Q: What does PBE+D3 give for ZB gallium arsenide (+1.5% shear deformation between [110] and [001])?
A: The lowest zone-center optical phonon frequency (negative if imaginary) is 261.3 cm^-1.

Q: What does GGA-PBEsol give for marcasite-type ruthenium diantimonide (+1.5% (100) biaxial strain)?
A: The E(ε) − E(0) is 6.415 meV per atom and the mean in-plane stress σ<sub>∥</sub> (positive = tensile) is 3.273 GPa.

Task: estimate the GGA-PBEsol result for wurtzite silicon carbide.
Answer: elastic stiffness c33 542.7 GPa, elastic stiffness c44 148.6 GPa, Hill-averaged Poisson ratio 0.178, empirically estimated Vickers hardness 27.60 GPa, polycrystalline longitudinal elastic wave velocity v<sub>l</sub> 12.08 km/s and polycrystalline shear wave velocity 7.561 km/s
In the lab, SiC (phase not stated) shows a Poisson's ratio of 0.16 (engineering ceramic), a Knoop hardness of 2400 kgf/mm², a longitudinal speed of sound of 11.94 km/s (ceramic, sintered, 3.16 g/cm3) and a transverse speed of sound of 7.2 km/s (ceramic, armour-grade tile, density 3.155 g/cm3, ultrasonic).

Q: What does GGA-PBEsol give for Y3ScP4 (Pm-3m)?
A: The polycrystalline longitudinal elastic wave velocity v<sub>l</sub> is 6.439 km/s, the polycrystalline shear wave velocity is 3.841 km/s and the Debye temperature from elastic wave velocities is 458.1 K.

Q: What does MACE-MPA-0 (machine-learned potential) give for rhombohedral PtPd<sub>3</sub>Si<sub>4</sub> (R3)?
A: The lowest zone-center optical phonon frequency (negative if imaginary) is 72.20 cm^-1.

Task: estimate the GGA-PBE result for orthorhombic Ba<sub>2</sub>ZrTiO<sub>6</sub> (Amm2) (uniaxial strain ∥ [100]: +0.5%).
Answer: harmonic average of the effective mass of holes over crystal directions 1.354 m_e, E(ε) − E(0) 0.207 meV per atom and tension-positive uniaxial stress 1.027 GPa

Task: estimate the SevenNet-0 (machine-learned potential) result for ZrMo2O8 (C2/c) (-1% uniaxial strain along [100]).
Answer: V/N 13.7 Å3/atom
In experiments on unstrained ZrMo2O8 (C2/c), the volume is 13.00 Å³/atom (diffraction).

Q: What does PBEsol+D3 give for monoclinic Al<sub>6</sub>N<sub>5</sub>P (Cm)?
A: The E<sub>form</sub> is -1.37 eV atom⁻¹.

Q: What does GGA-PBE give for cubic lithium perrhenate (Fd-3m)?
A: The V/N is 14.3 Å3/atom.
In experiments on LiReO4 (P-1), the volume is 14.47 Å³/atom (diffraction).

Task: estimate the GGA-PBE result for La3TiAl2O9 (P4/mmm) (+2% uniaxial strain along [110], other dimensions held).
Answer: near-Fermi-level density of states (DOS, window half-width ≈ 0.4 eV) 0.211 states/eV per atom, spin polarization P close to the Fermi level 30.62 %, max. atomic spin moment m<sub>s</sub> 0.522 μB, E(ε) − E(0) 4.211 meV per atom and tension-positive uniaxial stress 6.070 GPa

Q: What does GGA-PBEsol give for triclinic CuMnO<sub>2</sub> (P-1)?
A: The V/N is 11.2 Å3/atom.
Measurements on CuMnO2 (C2/m) find a volume of 11.38 Å³/atom (diffraction).

Q: What does MACE-MPA-0+D3(BJ) (machine-learned potential) give for hexagonal gallium telluride (P6<sub>3</sub>mc)?
A: The E<sub>form</sub> is -0.33 eV atom⁻¹.
When GaTe (C2/m) is measured, the formation enthalpy is -78.8 kJ/mol (298 K, calorimetry).